Simulation summary

Zn2SnGeO6 (space group R3), +3% biaxial strain in the (10-10) plane by rigid-ion Morse (force field) => average volume per atom 10.6 A^3/atom
3R-MoSe2 (space group R3m), +2% biaxial strain in the (0001) plane by PET-OMat-S+D3(BJ) (machine-learned potential) => average volume per atom 20.2 A^3/atom
SnZrHf2S8 (space group P-42m, no. 111), 5 GPa by MACE-MPA-0 (machine-learned potential) => average volume per atom 19.8 A^3/atom
Co3PtGeSi3 (space group R3) by DFT (PBE) => average volume per atom 12.2 A^3/atom
Sn8AuCo (space group C222, no. 21) by MACE-MPA-0 (machine-learned potential) => average volume per atom 24.2 A^3/atom
TaVO4 (space group Cmmm, no. 65), ε_biax = -1% in the (100) plane by PET-OMat-S (machine-learned potential) => average volume per atom 11.3 A^3/atom
VTaCdO6 (space group P-1, no. 2), P-1 configuration, 67% heteroatomic pairs by PET-MAD-S 1.6+D3(BJ) (machine-learned potential) => average volume per atom 12.4 A^3/atom
Sn2ZnNa6 (space group C2/m, no. 12) by DFT-LDA => average volume per atom 25.7 A^3/atom [experiment: volume = 28.26 Å³/atom (293 K, diffraction)]
ordered Cd0.5Hg0.5S (space group P-4m2, no. 115), ε_biax = -1.5% in the (001) plane by DFT (PBE) => average volume per atom 26.2 A^3/atom
SnGe6SeTe6 (space group Cm, no. 8), [100] axis strained uniaxially by +1.5% by DFT (PBE) => average volume per atom 28.5 A^3/atom
hexagonal Ni2P by r2SCAN meta-GGA => average volume per atom 10.9 A^3/atom [experiment: volume = 11.17 Å³/atom (diffraction)]
Ti5ZrN6 (space group C2/m, no. 12), ε_biax = +2% in the (001) plane by SevenNet-l3i5 (machine-learned potential) => average volume per atom 10.3 A^3/atom
PtIrS2Te2 (space group Cm, no. 8), ε_biax = +0.75% in the (001) plane by DFT-LDA => average volume per atom 19.9 A^3/atom
ordered Mg0.5Zn0.5O (space group R3m, no. 160) by WC => average volume per atom 12.0 A^3/atom
SiGe (space group P63/mmc) by GFN1-xTB (tight binding) => average volume per atom 18.6 A^3/atom
C-type Y2O3 by DFT (PBE) => average volume per atom 15.1 A^3/atom [experiment: volume = 14.87 Å³/atom (diffraction)]
Sn2TiSe6 (space group C2/m, no. 12) by r2SCAN+rVV10 => average volume per atom 25.3 A^3/atom
Zn2MgO3 (space group Cm, no. 8), ε_biax = +0.8% in the (001) plane by rigid-ion Morse (force field) => average volume per atom 11.8 A^3/atom
stibiocolumbite (SbNbO4), ε_biax = +0.5% in the (001) plane by r2SCAN meta-GGA => average volume per atom 13.7 A^3/atom [experiment: unstrained SbNbO4 (Pna21): volume = 13.47 Å³/atom (diffraction)]
IrCoNi2Si4 (space group Pm), +1.2% biaxial strain in the (001) plane by DFT (PBEsol) => average volume per atom 12.5 A^3/atom
ZrSrO3 (space group P4mm, no. 99), 5 GPa by rigid-ion Morse (force field) (remark: doubtful) => average volume per atom 14.0 A^3/atom [experiment: ZrSrO3 (Pnma) at ambient pressure: volume = 13.79 Å³/atom (diffraction)]
Ge3Si3N8 (space group C2), +1.5% biaxial strain in the (100) plane by DFT (PBEsol) => average volume per atom 10.6 A^3/atom
Ni3PdSi4 (space group Pm, no. 6), ε_biax = +3% in the (001) plane by DFT (PBEsol) => average volume per atom 12.9 A^3/atom
ordered NiGe0.125Si0.875 (space group Pm, no. 6), ε_biax = -3% in the (100) plane by r2SCAN meta-GGA => average volume per atom 11.7 A^3/atom